First-principles data

monoclinic B3ON2F (P2_1, monoclinic)
functional: HSE06 hybrid DFT
computed direct band gap: 6.28 eV

orthorhombic LiSrSb (Pnma, orthorhombic)
functional: r2SCAN+rVV10
V/N: 27.1 Å³/atom
measured: volume = 27.29 Å³/atom (diffraction)

tetragonal Ca2Pr4Zn3 (I4/mmm, tetragonal)
functional: r2SCAN meta-GGA
bulk modulus B0: 35 GPa

rhombohedral RbBiNb4O12 (R3, rhombohedral)
functional: r2SCAN meta-GGA
ρ: 5.63 g cm⁻³
atomization energy per atom: 6.07 eV per atom

tetragonal Ta2W3Sb2 (I4/mmm, tetragonal)
functional: r2SCAN meta-GGA
V/N: 19.8 Å³/atom

rhombohedral CdGeTe2 (R3m, rhombohedral)
functional: r2SCAN+rVV10
total magnetic moment per atom: 0.00 μB per atom

tetragonal ordered Ge0.125Si0.875C (P-4m2, tetragonal)
functional: r2SCAN meta-GGA
ρ: 3.60 g cm⁻³
ΔE vs. competing phases: 51 meV atom⁻¹
atomization energy per atom: 6.30 eV per atom

SiSF8 (P21/m)
functional: HSE06 hybrid DFT
computed VBM–CBM gap: 7.61 eV

trigonal Li2Ni3Co3TiO9 (P31m, trigonal)
functional: r2SCAN meta-GGA
heat of formation: -1.69 eV per atom

monoclinic Hf4Zr6Ir9AuGe2Sb8 (Cm, monoclinic), (0 1 0) facet
functional: r2SCAN+rVV10
E_surf: 1.91 J/m2

orthorhombic rubidium aluminate (RbAlO2) (Pbca, orthorhombic)
functional: r2SCAN meta-GGA
modulus of rigidity (G): 43 GPa
Young modulus: 108 GPa

orthorhombic ZnSnO2 (Pca2_1, orthorhombic)
functional: the Bethe-Salpeter equation (on r2SCAN's bands)
S1 exciton binding energy (BSE): 0.290 eV
energy offset ΔE of the lowest optically bright exciton from the lowest singlet state: 0.000 meV
splitting between the lowest singlet and the first non-dark singlet: 0.000 meV
total oscillator strength per unit volume of the lowest-energy bright exciton: 0.95 per nm³
oscillator strength of the first bright exciton along its strongest polarization direction: 2.8 per nm³